crystal	space group	case	theory	cell volume per atom [Å^3/atom]	expt.
C₂₈H₁₂F₄N₄O₂S₂	P-1, triclinic	at 2 GPa	PET-OMat-S+D3(BJ) (machine-learned potential)	10.1	C28H12F4N4O2S2 (P-1) at ambient pressure: volume 11.58 Å³/atom (298 K, diffraction)
HfMo₂N₂	Immm, orthorhombic	-	optB88-vdW	12.1	-
Ba8InN4	R-3m	-	r2SCAN	36.1	-
CaCuAuSn₂	P2/c, monoclinic	-	r2SCAN	22.8	-
CrZn	Pm-3m	-	PBEsol	13.4	-
tetragonal scheelite bismuth vanadate	-	-0.8% biaxial strain in the (001) plane	HSE06	12.6	unstrained BiVO4 (Pbcn): volume 13.51 Å³/atom (diffraction)
manganese hexafluorotitanate	Fm-3m, cubic	-	PBEsol	15.4	-
BaSrCdLaTe₄	Imma, orthorhombic	Imma order with 50% unlike pairs	PBEsol	34.6	-
Ni₆CuGe	P-6m2, hexagonal	+2% uniaxial strain along [1-100]	PBEsol	10.9	-
Hg₂BeSTe₂	I-4m2, tetragonal	-	optPBE-vdW	28.9	-
Ga₇P₄Sb₃	R3m, rhombohedral	-0.75% biaxial strain in the (11-20) plane	PBEsol	23.3	-
C4H8N2S2	C2/c	at 4 GPa	PET-MAD-S 1.6+D3(BJ) (machine-learned potential)	7.9	C4H8N2S2 (C2/c) at ambient pressure: volume 9.57 Å³/atom (273 K, diffraction)
Ba₂Cu₂PAs	P-6m2, hexagonal	-	PBEsol	23.3	-
C₁₈H₈N₄O₂	C2/m, monoclinic	at 6 GPa	MACE-MPA-0+D3(BJ) (machine-learned potential)	8.4	C18H8N4O2 (C2/m) at ambient pressure: volume 10.04 Å³/atom (296 K, diffraction)
CsRbCd₂SbAs	Imm2, orthorhombic	-	PBEsol	32.3	-
Co3Si	Cmcm	-	r2SCAN	10.5	-
Pd₄CuAgSn₂	P4/nmm, tetragonal	at 16 GPa	PBEsol	14.5	-
gamma-MoC	P-6m2	-	SCAN	10.3	-
hexagonal iron germanide	P6/mmm, hexagonal	-	r2SCAN	14.8	FeGe (P213): volume 12.89 Å³/atom (diffraction)
Zr₂Co₂Sn	P4/mbm, tetragonal	-1.5% uniaxial strain along [001]	MACE-MPA-0 (machine-learned potential)	16.8	-
Ir₂Cu₂Al₃	I4mm, tetragonal	-	HSE06	13.2	-
Bi₅As₄S	Immm, orthorhombic	-	r2SCAN	26.7	-
scandium oxide	C2/m, monoclinic	-	PBEsol	11.9	Sc2O3 (Ia-3): volume 11.89 Å³/atom (296 K, diffraction)
CrRu₃	Pm-3m, cubic	+1.6% uniaxial strain along [001]	PET-OMat-S (machine-learned potential)	13.4	-
V₅S₄	I4/m, tetragonal	-1.2% biaxial strain in the (100) plane	r2SCAN	13.9	unstrained V5S4 (I4/m): volume 14.47 Å³/atom (diffraction)
Hg2Be2SeTe3	P3m1	+2.4% biaxial strain in the (10-10) plane	PBEsol	27.4	-
Sn₄GeSiC₂	Pm, monoclinic	-	SevenNet-l3i5 (machine-learned potential)	24.2	-
W₂Re₃S₆Se₄	Cm, monoclinic	at 2 GPa	r2SCAN+D3(BJ)	18.2	-
PdRu	P-3m1, trigonal	-	BLYP	15.4	-
CsMgAlP2	C2/m	-	PBEsol	27.0	-
Bi₂CN₂O₂	P-3m1, trigonal	-	SevenNet-l3i5 (machine-learned potential)	15.8	-
Ta₆Mo	I4/mmm, tetragonal	at 3 GPa	OFR2	17.2	-